When wurtzite ZnO is calculated with r²SCAN, the mean atomic volume is 11.8 Å3/atom. In the lab, it shows a volume of 11.90 Å³/atom (293 K, diffraction).